Simulation summary

## rhombohedral Sn₂Te₃ (R-3m)
r2SCAN results
ΔEf: -0.22 eV atom⁻¹

## orthorhombic CdGeN₂ (Pna2₁)
r2SCAN results
lattice thermal conductivity along the a axis at 300 K from the Boltzmann transport equation with r2SCAN: 23.37 W/m-K
phonon thermal conductivity along b at 300 K from r²SCAN Boltzmann transport calculations: 27.50 W/m-K
κL along c at 300 K (r2SCAN-BTE): 27.46 W/m-K
r2SCAN BTE mean free path Λ50 at 50% thermal conductivity accumulation at 300 K: 500.2 nm
κL (avg., isotopically pure, 300 K, r2SCAN-BTE): 26.99 W/m-K
Γ_4ph/Γ_total of heat-carrying phonons at 300 K (r2SCAN, BTE): 3.9 %

## Co3InSn2 (P6/mmm), (0001) surface
r²SCAN+rVV10 results
work function Φ: 4.61 eV

## mitrofanovite Pt₃Te₄
r²SCAN+D4, for the best-conducting or the mean polarisation results
remark: above a zero of ε1 at 0.99 eV that is too damped to count
lowest plasmon resonance energy (max-conductivity or avg. polarization): 19.24 eV

## trigonal RbSbTeO₆ (P312)
r2SCAN results
average volume per atom: 16.9 Å3/atom

## monoclinic CaNdMgTaO₆ (Pc), temperature: 300
Boltzmann equation in r²SCAN results
lattice thermal conductivity (κxx + κyy + κzz)/3 at 300 K in r2SCAN: 3.73 W/m-K
worst-direction phonon thermal conductivity kph at 300 K (Boltzmann transport, r2SCAN): 3.27 W/m-K
lattice thermal conductivity anisotropy ratio κ_max/κ_min at 300 K (BTE, r2SCAN): 1.26
r2SCAN BTE mode-averaged phonon linewidth normalized by frequency at 300 K: 2.37 %
relative coherence contribution to the lattice thermal conductivity at 300 K (BTE, r2SCAN): 11.75 %

## Li2ZnSiTe4 (I-42m)
r2SCAN results
density ρ: 4.43 g cm⁻³
energy relative to the most stable decomposition products: 27 meV per atom
atomization energy per atom: 2.90 eV atom⁻¹

## monoclinic Te₂O₅ (P2₁)
r²SCAN+rVV10 results
DOS effective mass of electrons mde: 1.28 m0
DOS effective mass md* for holes: 4.76 m0
minimum CB to CB+1 separation ΔE_min around the CBM: 2.03 eV
electron effective mass in the lightest direction: 0.56 m0
effective electron mass mn* in the direction of largest mass: 2.56 m0
energy of the lowest opposite-spin conduction state above the conduction band minimum: 0.00 eV

## orthorhombic Sr₃P₄ (Fdd2)
r2SCAN results
lattice thermal conductivity along the a axis at 300 K from the Boltzmann transport equation with r2SCAN: 2.39 W/m-K
phonon thermal conductivity along b at 300 K from r²SCAN Boltzmann transport calculations: 2.03 W/m-K
κL along c at 300 K (r2SCAN-BTE): 2.58 W/m-K
r2SCAN BTE mean free path Λ50 at 50% thermal conductivity accumulation at 300 K: 43.2 nm
κL (avg., isotopically pure, 300 K, r2SCAN-BTE): 2.34 W/m-K
Γ_4ph/Γ_total of heat-carrying phonons at 300 K (r2SCAN, BTE): 5.8 %

## triclinic BiZrO₄ (P-1), (01-1)-oriented surface
r2SCAN results
surface formation energy: 0.71 J/m2

## orthorhombic LaPtSi₂ (Cmcm)
r2SCAN results
ΔEf: -1.10 eV atom⁻¹

## garnet-type Ca₃Ga₂Ge₃O₁₂
HSE06, on the structure from r²SCANh, of the electrons alone, at long wavelengths results
n_HSE06: 1.827
Δn (HSE06): 0.000
experimental value: refractive index 1.814 (powder, at 589 nm, grain immersion)

## AgInSiS4 (I-4), (211) surface
r²SCAN+rVV10 results
remark: may be polar
surface formation energy: 0.56 J/m2

## monoclinic NaLaMgWO₆ (C2/m)
r²SCAN with the gap of HSE06, with independent particles results
largest principal refractive index at 450 nm: 2.16

## triclinic La₄MgTi₃O₁₂ (P-1), (010)-oriented surface
r2SCAN results
surface formation energy: 1.27 J/m2

## rhombohedral Ba₃Pt₇B₂ (R-3m), (01-18)-oriented surface
r2SCAN results
surface formation energy: 0.84 J/m2

## orthorhombic MgP₂ (Pna2₁)
r2SCAN results
density ρ: 2.07 g cm⁻³
energy relative to the most stable decomposition products: 63 meV per atom
atomization energy per atom: 3.31 eV atom⁻¹

## Mg3SeS2 (P-3m1), temperature: 600, bands: hse06, carriers: holes, doping: 19
derived from AMSET without the carriers' screening of phonons (r²SCAN's bands fitted to HSE06's, with spin-orbit coupling), and from the phonons' Boltzmann equation (r²SCAN) results
dimensionless figure of merit at 600 K, optimized over hole concentration, with the phonon thermal conductivity scaled from 300 K: 0.0415

## rhombohedral PtAu (R-3m)
r²SCAN+rVV10 results
average volume per atom: 16.1 Å3/atom

## rhombohedral YMoF₆ (R-3), (01-12)-oriented surface
r²SCAN+U results
surface formation energy: 0.70 J/m2

## monoclinic MgSiAsP (Cc)
r²SCAN+rVV10 results
bulk modulus: 73 GPa

## wurtzite-stannite Cu₂ZnGeS₄ (Pmn2₁)
r²SCAN's bands fitted to HSE06's (with spin-orbit coupling) results
HSE06+SOC band gap of the bands used: 1.76 eV

## tetragonal ScW₂Al₄ (I4/mmm)
r2SCAN results
theoretical energy band gap: 0.00 eV

## tetragonal Cu₂InGaTe₄ (I-4)
Boltzmann equation in r²SCAN results
relative coherence contribution to the lattice thermal conductivity at 300 K (BTE, r2SCAN): 1.12 %
lattice thermal conductivity anisotropy ratio κ_max/κ_min at 300 K (BTE, r2SCAN): 1.03
worst-direction phonon thermal conductivity kph at 300 K (Boltzmann transport, r2SCAN): 7.64 W/m-K
r2SCAN BTE mode-averaged phonon linewidth normalized by frequency at 300 K: 1.24 %
isotropic average of the lattice thermal conductivity tensor at 300 K (Boltzmann transport, r2SCAN meta-GGA): 7.82 W/m-K

## trigonal MgZn₄Se₅ (P3m1)
Boltzmann equation in the hybrid HSE06 results
max-to-min anisotropy ratio of the phonon thermal conductivity at 300 K from HSE06 BTE calculations: 1.57
lattice thermal conductivity along the least conductive direction at 300 K (BTE, HSE06): 8.60 W/m-K
mode-averaged relative phonon linewidth ⟨Γ/ω⟩ (HSE06 + BTE, 300 K): 0.84 %
average κL at 300 K (HSE06, BTE): 11.85 W/m-K
isotropically averaged κph for 20 nm grains at 300 K at the HSE06 level: 3.22 W/m-K

## KSrBi2O6 (I-42m)
r2SCAN results
bulk modulus: 118 GPa

## monoclinic MoGeAs (C2/m), spin-orbit: if heavy
anisotropic Eliashberg theory in r²SCAN results
anisotropic Eliashberg Tc with the r2SCAN functional (incl. SOC correction, if any): 0.0 K

## trigonal Gd₃As₂Te (P-3m1)
r2SCAN results
remark: the magnetic order is undecided
largest atomic magnetic moment: 7.06 μB
volume magnetization μ0M: 0.00 T
Fermi-level spin polarization magnitude: 0.00 %
magnetic energy difference ΔE = E_other − EFM (lowest-energy other order): -14 meV per magnetic atom

## rhombohedral BiSbSeBr (R-3m), start: r²SCAN
GW (G₀W₀@r²SCAN) results
theoretical energy band gap: 0.66 eV

## cubic CdBe₃Te₄ (P-43m)
HSE06 results
theoretical min. direct gap: 2.65 eV

## monoclinic Hf₄ZrC₄ (C2/m)
r²SCAN with the coupling to phonons results
r2SCAN Sommerfeld coefficient: 6.23 mJ/(mol K²)

## tetragonal YCu₂Sn₂ (P4/nmm)
Meep, on r²SCAN results
extinction ratio of the wire-grid polariser at a wavelength of 193 nm: 13.9 dB
transmission of the wire grid at 193 nm: 29 %